Calculated properties

DFT-PBEsol gives a neutral vacancy on the Co sublattice (12-fold site) in Zr4Co7Ge3Si3 (R3m, No. 160) (34-atom cell, μ_i = μ_i(pure element)) a formation energy E_f of 2.1 eV.
TPSS gives Sn incorporated on the Nb sublattice (4-fold site) in Nb3Si2 (P4/mbm, No. 127) (1 out of 18) (remark: doubtful: it includes the strain energy of another functional's geometry) a substitution energy of 1.8 eV.
DFT-r2SCAN gives P substituting for S (site 1 of 3) in TiPt4S3Se7 (P3m1) (1 in 9) (remark: doubtful: it includes the strain energy of another functional's geometry) a substitution energy of 0.5 eV.
r2SCAN+D3(BJ) predicts that Re2SSeTe2 (P-1, No. 2) has a hole effective mass (harmonic mean over directions) of 0.581 m_e.
DFT-HSE06 gives a (010)-oriented Cu2HgSiSeTe3 surface (Cm, No. 8) (t_film = 4.3 Å) (remark: doubtful: the cells may differ in a second way, such as a distortion that only some of them made, so their differences needn't come from the stated change) a surface energy of 0.3 J m⁻².
DFT-PBEsol gives Ti2TaCo3 (Imma, No. 74) a formation enthalpy of -0.3 eV atom⁻¹.
PET-MAD-S 1.6 (machine-learned potential) gives Pd4SeS3 (P-1, No. 2) a K_0 of 122 GPa.
DFT-r2SCAN predicts that a neutral Zn-on-Al antisite in LaPd4ZnAl2 (R-3m) (32-atom cell) has a density of electronic states g(E) within roughly 0.4 eV on either side of the Fermi level of 0.436 states/eV per atom.
DFT-PBEsol gives a neutral Ca vacancy in CaB2S4 (Cc) (42-atom cell) (remark: doubtful) a maximum local spin moment of 0.109 μB.
SevenNet-0 (machine-learned potential) gives Hf2TiSi2 (P4/mbm) (remark: without LO-TO splitting) a highest Γ-point phonon frequency of 408 cm⁻¹.
DFT-r2SCAN predicts that a (001)-oriented Y2Pt surface (Pnma, No. 62) (t_film = 8.7 Å) has an electron work function of 2.8 eV.
DFT-PBEsol predicts that K incorporated on the Cs sublattice in tetragonal CsO2 (1 out of 8) has a density of electronic states g(E) within roughly 0.4 eV on either side of the Fermi level of 1.405 states/eV per atom.
DFT-HSE06 gives a neutral C interstitial in Ba2Pd6SiP (R-3m, No. 166) (30-atom cell, μ_i = μ_i(pure element)) (remark: doubtful: it includes the strain energy of another functional's geometry) a formation energy E_f of 2.3 eV.
DFT-HSE06 predicts that LaScPd6 (P4/mmm) has a density of electronic states g(E) within roughly 0.4 eV on either side of the Fermi level of 0.236 states/eV per atom.
DFT-HSE06 gives a (11-20)-oriented KRhSe2 surface (R3m, No. 160) (t_film = 7.7 Å) a theoretical E_g of 1.2 eV.
DFT-r2SCAN predicts that Te incorporated on the Se sublattice in a sheet of ScAgP2Se6 (1 out of 18) has a theoretical width of the largest electronic gap close to E_F of 1.826 eV and a theoretical E_LUMO − E_HOMO of 1.826 eV.
GAM predicts that a neutral vacancy on the Ba sublattice (14-fold site) in Ba2AlSiP (P-1, No. 2) (30-atom cell, μ_i = μ_i(pure element)) (remark: doubtful: it includes the strain energy of another functional's geometry) has a formation energy E_f of 2.9 eV.
DFT-r2SCAN predicts that Au incorporated on the Ni sublattice in Rh3NiZn4 (P4/mmm, No. 123) (1 out of 4) has a substitution energy of 0.0 eV.
DFT (LDA) predicts that a (100)-oriented K2CdGeO4 surface (I-4, No. 82) (t_film = 14.7 Å) (remark: doubtful: it includes the strain energy of another functional's geometry) has a surface energy of 0.6 J m⁻².
DFT-r2SCAN gives Ge incorporated on the Sn sublattice (site 1 of 2) in Ni8AgCu4Sn3 (Pmmm, No. 47) (1 out of 6) a unit-cell parameter a of 3.824 angstrom, a lattice parameter b of 6.884 angstrom, a cell length c of 7.641 angstrom, an average nearest-neighbor distance at the 12-coordinate dopant site of 2.542 angstrom and a volumetric strain based on volume per atom of -1.465 %.
DFT (LDA) gives a (110) surface slab of Sr3Zn2Sn4 (roughly 9 angstroms thick, using the ordered phase's crystallographic axes, outermost tin atoms replaced by lead) a density of electronic states g(E) within roughly 0.2 eV on either side of the Fermi level of 0.518 states/eV per atom.
DFT (LDA) gives Ag2HgBr4 (I-42m, No. 121) a hole effective mass (harmonic mean over directions) of 0.612 m_e.
DFT-r2SCAN gives MnFeCo2As2 (Pmc21, No. 26) a unit-cell parameter a of 3.669 angstrom, a lattice parameter b of 6.826 angstrom, a cell length c of 6.176 angstrom, a D_calc of 8.128 g/cm^3, a mean NN distance of 2.372 angstrom and an average distance from Mn to its 15 nearest neighbors of 2.831 angstrom.
DFT-HSE06 predicts that a neutral vacancy on the La sublattice in LaRh2B2N (I4/mmm, No. 139) (30-atom cell, μ_i = μ_i(pure element)) (remark: doubtful: it includes the strain energy of another functional's geometry) has a formation energy E_f of 4.9 eV.
DFT-r2SCAN predicts that neutral Pd on the Rh site in RhPd2In4 (I4/mmm, No. 139) (28-atom cell, μ_i = μ_i(pure element)) has a formation energy E_f of -0.1 eV.
DFT-r2SCAN predicts that neutral Pd on the Te site (site 1 of 2) in SrPdTe (P-6m2, No. 187) (supercell of 36 atoms) has a density of electronic states g(E) within roughly 0.4 eV on either side of the Fermi level of 0.105 states/eV per atom.
rev-vdW-DF2 gives In2S5 (C2/m) (remark: doubtful) a hole effective mass (harmonic mean over directions) of 1.195 m_e.
DFT (LDA) predicts that a (110)-oriented CoPt2Cu surface (P4/mmm, No. 123) (t_film = 3.8 Å) (remark: doubtful: it includes the strain energy of another functional's geometry) has a surface energy of 2.9 J m⁻².
BEEF-vdW predicts that TaRu2In (Fm-3m, No. 225) has a cell volume per atom of 16 Å^3/atom.
GW (G0W0 from r2SCAN) predicts that scheelite-type CaMoO4 (I41/a, No. 88) has a theoretical width of the largest electronic gap close to E_F of 5.791 eV and a theoretical E_LUMO − E_HOMO of 5.791 eV. In the lab, it shows a band gap of 4.76 eV (single crystal, optical absorption edge).
rev-vdW-DF2 gives a 2D form of Sc2BiSbTe6 (Cm, No. 8) (2L) a theoretical E_g of 0.7 eV.
CAM-B3LYP predicts that Sc incorporated on the Sn sublattice in ilmenite-type CaSnO3 (1 out of 8) has a theoretical width of the largest electronic gap close to E_F of 4.782 eV, a theoretical E_LUMO − E_HOMO of 2.934 eV, a net spin magnetisation per cell of 1 μB and a maximum local spin moment of 0.284 μB. Experimentally, undoped CaSnO3 (R-3) has a band gap of 4.4 eV (powder, optical absorption).